- Ba2FeWO6 double perovskite [Fm-3m, No. 225], +1% equibiaxial strain in (001): CHGNet 0.3.0 (machine-learned potential) elastic strain energy -0.396 meV per atom, average of the two in-plane principal stresses (tension taken as positive) -0.015 GPa
- TiMoN2 [Pmm2, No. 25]: r2SCAN meta-GGA (remark: without LO-TO splitting) maximum zone-center phonon frequency (no LO-TO splitting) 626 cm^-1
- Sn2CSe6 [C222, No. 21]: PET-OMAD-S (machine-learned potential) atomic volume 33 Å³ per atom
- Ni2Ga2N [P4/mmm, No. 123]: SevenNet-0 (machine-learned potential) E_f 0.1 eV per atom
- AlNbMo2 [Fm-3m]: MACE-MPA-0 (machine-learned potential) atomic volume 16 Å³ per atom
- TiSiO4 [R-3m, No. 166]: DFT (PBE) (remark: without LO-TO splitting) maximum zone-center phonon frequency (no LO-TO splitting) 1103 cm^-1
- ZrMo2O8, nanosheet, uniaxially strained in-plane by +3.2%, normal to a shortest lattice vector: DFT (PBEsol) (remark: doubtful) hole conductivity effective mass (directional harmonic mean) 6.189 m₀
- Rb2CuMnF6 [Fm-3m, No. 225]: PBE+U net magnetization 0.4 Bohr magnetons per atom
- SiCN2H5BrCl2 [Pmm2], at 1 GPa: rev-vdW-DF2 CBM effective mass 0.30 m₀
- YGa2N3 [Cm, No. 8]: DFT (PBEsol) CBM effective mass 0.17 m₀
- GaAlP2 [P3m1]: DFT (PBEsol) Debye temperature (elastic) 465.4 K
- HfTaNb2N4 [P4/mmm, No. 123]: SevenNet-0 (machine-learned potential) second-order elastic constant C44 33.60 GPa, isotropic Poisson ratio (VRH) 0.381, longitudinal wave speed c_L in a polycrystal 5.759 km s⁻¹, transverse wave speed c_T in a polycrystalline solid 2.524 km s⁻¹, Debye temperature (elastic) 376.3 K
- wurtzite InN [P63mc]: DFT (PBE) atomic volume 16 Å³ per atom [lab value: volume 15.39 Å³/atom (diffraction)]
- Li3LaBi2 [P-3m1, No. 164], -1% equibiaxial strain in (0001): PBE+D3(BJ) atomic volume 23 Å³ per atom [lab value: unstrained Li3LaBi2 (P-3m1): volume 24.06 Å³/atom (200 K, diffraction)]
- B1 LaSb: vdW-DF-cx DOS within ~0.2 eV of E_F 0.153 states/eV per atom, average electron speed at the Fermi level 5.319 10⁵ m/s
- HfTiGe2 [Cmmm, No. 65], uniaxial strain ε = +1.5% along [010]: r2SCAN+rVV10 DOS within ~0.2 eV of E_F 0.408 states/eV per atom